DFT results

We ran HISS on a two-dimensional crystal of Ta₇Se₁₂ in C2/m (layer count 1) and found that its calculated band-gap energy is 0.0 eV.

When a sheet of ZrTeS4 in P2/m (3 layers) is calculated with HSE06+D3, the calculated minimum direct band gap is 1.700 eV.

We ran DFT (r2SCAN) on nitrogen at the oxygen position in lanthana in R3̄c (1 out of 18) and found that its total magnetization of the cell is 1 μ_B and its maximum local spin moment is 0.767 μ_B.

When a (100)-oriented LaGa₂Al₄ surface in Cmmm (film thickness 6.3 Å) is calculated with DFT-LDA (remark: doubtful), the DOS within ~0.2 eV of E_F is 0.532 states/eV per atom.

We ran r2SCAN+rVV10 on a (110)-oriented ScSbSe surface in P4/nmm (film thickness 5.4 Å) (remark: doubtful) and found that its DOS within ~0.2 eV of E_F is 0.561 states/eV per atom.

When the neutral sulfur self-interstitial in ordered SnS₁.₂Se₀.₈ in P3̄m1 (pure-element reservoirs, 45-atom supercell) is calculated with SevenNet-0+D3(BJ) (machine-learned potential), the E_f is 0.7 eV.

We ran hybrid DFT (HSE06) on a (101̄1)-oriented Ti₄Ir₂Co surface in R3̄m (film thickness 10.9 Å) (remark: doubtful: it includes the strain energy of another functional's geometry) and found that its γ_surf is 2.4 J m-2.

When the (10-11) surface of MgBe2N2 in P-3m1 (13.6 Å film) is calculated with WC (remark: doubtful: it includes the strain energy of another functional's geometry), the γ_surf is 1.2 J m-2.

When molybdenum at the chromium position in PdCrO₄ in I4₁md (1 out of 4) is calculated with hybrid DFT (HSE06), the energy of substitution is -1.2 eV.

We ran RS-DDH on CaAl₂Po₄ in I422 and found that its calculated band-gap energy is 1.3 eV.

When WVO4 in Pbcn is calculated with DFT (PBEsol) (remark: not the ground state; doubtful), the formation energy per atom is -2.2 eV atom⁻¹.

When a neutral silver antisite on the germanium site in ordered AgSn₀.₅Ge₀.₅Te₂ in Fmm2 (supercell size: 32 atoms) is calculated with DFT (r2SCAN), the average outward displacement of the defect's nearest neighbors is 0.252 angstrom and the displacement d_max of the most displaced host atom is 0.437 angstrom.

When a (100)-oriented Mn₂AlSi surface in I4/mmm (film thickness 5.6 Å) is calculated with SOGGA, the work function φ is 4.5 eV.

We ran DFT (r2SCAN) on a (101̄0)-oriented Pb₅CdS₆ surface in P3̄m1 (film thickness 10.7 Å) and found that its γ_surf is 0.4 J m-2.

When a (101̄0)-oriented Ti₂Ge surface in P6₃/mmc (film thickness 11.6 Å) is calculated with DFT (r2SCAN), the calculated band-gap energy is 0.0 eV.

When Bi substituting for Te (site 2 of 2) in Cd4STe3 in Pmm2 (1 in 12) is calculated with hybrid DFT (HSE06) (remark: doubtful: it includes the strain energy of another functional's geometry), the energy of substitution is 2.5 eV.

When As substituting for Te (site 3 of 4) in MgZn6S3Te4 in Cm (1 in 12) is calculated with r2SCAN+D3(BJ) (remark: doubtful), the energy of substitution is 1.2 eV.

We ran DFT-LDA on a neutral tantalum antisite on the aluminum site in TaCu₂Al in P4mm (pure-element reservoirs, 32-atom supercell) (remark: doubtful: it includes the strain energy of another functional's geometry) and found that its E_f is 0.9 eV.

When D024 TiPd3 in P63/mmc is calculated with r2SCAN+SOC, the DOS within ~0.4 eV of E_F is 0.454 states/eV per atom.

We ran hybrid DFT (HSE06) on a neutral sulfur antisite on the silver site in RbAgZnS₂ in Cmme (supercell size: 40 atoms) and found that its calculated width of the largest electronic gap close to E_F is 2.662 eV and its calculated energy separation between the highest filled and lowest empty states is 0.000 eV. In the lab, undoped RbAgZnS2 (alloy, I4/mmm) shows a band gap of 2.05 eV (UV-vis diffuse reflectance).

We ran DFT (PBEsol) on the (100) surface of HoMn2Si2 in I4/mmm (3.8 Å film) and found that its γ_surf is 2.2 J m-2.

When Re substituting for Mn (site 3 of 4) in Zr3TaMn8 in Cm (1 in 24) is calculated with DFT (PBEsol), the lattice constant a is 8.409 angstrom, the b is 4.899 angstrom, the lattice parameter c is 8.488 angstrom, the mean dopant-site bond length (CN = 6) is 2.485 angstrom and the change in average atomic volume is 1.215 %.

We ran SevenNet-0 (machine-learned potential) on CoCu₅Al in I4mm and found that its volume per atom is 12 Å³ per atom.

We ran rev-vdW-DF2 on As₉Se₂S₄ in P1̄ and found that its S–neighbour distance averaged over the 3 closest atoms is 2.573 angstrom.